DFT results

Task: estimate the the learned potential PET-MAD, at its own relaxed structure and not DFT's result for Tl2Ga2Te3 (R-3m, #166).
Answer: volume in a learned potential, at its own relaxed structure 34.47 Å³ per atom, formation energy in a learned potential, at its own relaxed structures -0.373 eV per atom and energy above rivals in a learned potential, at its own relaxed structures 58 meV per atom

Q: What does the learned potential PET-MAD, at its own relaxed structure and not DFT's give for KPd5B2 (P2/c, #13)?
A: The volume in a learned potential, at its own relaxed structure is 15.38 Å³ per atom, the formation energy in a learned potential, at its own relaxed structures is -0.132 eV per atom and the energy above rivals in a learned potential, at its own relaxed structures is 121 meV per atom.

Q: What does the learned potential PET-MAD, at its own relaxed structure and not DFT's give for ThZrTc3Al (P6_3mc, #186)?
A: The volume in a learned potential, at its own relaxed structure is 18.33 Å³ per atom, the formation energy in a learned potential, at its own relaxed structures is -0.323 eV per atom and the energy above rivals in a learned potential, at its own relaxed structures is 105 meV per atom.

Q: What does the learned potential PET-MAD, at its own relaxed structure and not DFT's give for YIrP (I4_1md, #109)?
A: The volume in a learned potential, at its own relaxed structure is 18.89 Å³ per atom, the formation energy in a learned potential, at its own relaxed structures is -1.356 eV per atom and the energy above rivals in a learned potential, at its own relaxed structures is -1 meV per atom.

Task: estimate the the learned potential PET-MAD, at its own relaxed structure and not DFT's result for Ca2WH7 (Fmm2, #42).
Answer: volume in a learned potential, at its own relaxed structure 11.04 Å³ per atom, formation energy in a learned potential, at its own relaxed structures -0.375 eV per atom and energy above rivals in a learned potential, at its own relaxed structures 31 meV per atom

Q: What does the learned potential PET-MAD, at its own relaxed structure and not DFT's give for SrPt2P4 (I4/mmm, #139)?
A: The volume in a learned potential, at its own relaxed structure is 19.42 Å³ per atom, the formation energy in a learned potential, at its own relaxed structures is -0.741 eV per atom and the energy above rivals in a learned potential, at its own relaxed structures is 223 meV per atom.

Task: estimate the the learned potential PET-MAD, at its own relaxed structure and not DFT's result for Mo2N (Pa-3, #205).
Answer: volume in a learned potential, at its own relaxed structure 11.96 Å³ per atom, formation energy in a learned potential, at its own relaxed structures -0.037 eV per atom and energy above rivals in a learned potential, at its own relaxed structures 361 meV per atom
As measured, Mo2N (I41/amd) has a volume of 11.76 Å³/atom (diffraction). As measured, Mo2N (phase not stated) has a formation enthalpy of -19.5 kcal/mol (298.15 K, combustion calorimetry).

Q: What does the learned potential PET-MAD, at its own relaxed structure and not DFT's give for RhSi2P2 (Cc, #9)?
A: The volume in a learned potential, at its own relaxed structure is 16.72 Å³ per atom, the formation energy in a learned potential, at its own relaxed structures is -0.463 eV per atom and the energy above rivals in a learned potential, at its own relaxed structures is 68 meV per atom.

Q: What does the learned potential PET-MAD, at its own relaxed structure and not DFT's give for AlO2H (R3m, #160)?
A: The volume in a learned potential, at its own relaxed structure is 7.90 Å³ per atom, the formation energy in a learned potential, at its own relaxed structures is -2.479 eV per atom and the energy above rivals in a learned potential, at its own relaxed structures is 24 meV per atom.
Measurements on AlO2H (Pnma) find a volume of 7.38 Å³/atom (diffraction). Measurements on AlO2H (boehmite, Cmcm) find a formation enthalpy of -1000 kJ/mol (298 K).

Task: estimate the the learned potential PET-OMATPES, at its own relaxed structure and not DFT's result for YNiTe (P-3m1, #164).
Answer: volume in a learned potential, at its own relaxed structure 26.12 Å³ per atom, formation energy in a learned potential, at its own relaxed structures -0.739 eV per atom and energy above rivals in a learned potential, at its own relaxed structures 387 meV per atom

Task: estimate the the learned potential PET-MAD, at its own relaxed structure and not DFT's result for LiBS4 (C2/c).
Answer: volume in a learned potential, at its own relaxed structure 18.82 Å³ per atom, formation energy in a learned potential, at its own relaxed structures -0.547 eV per atom and energy above rivals in a learned potential, at its own relaxed structures 78 meV per atom

Task: estimate the the learned potential PET-MAD, at its own relaxed structure and not DFT's result for LiPaTeO6 (P312, #149).
Answer: volume in a learned potential, at its own relaxed structure 13.75 Å³ per atom, formation energy in a learned potential, at its own relaxed structures -2.209 eV per atom and energy above rivals in a learned potential, at its own relaxed structures 192 meV per atom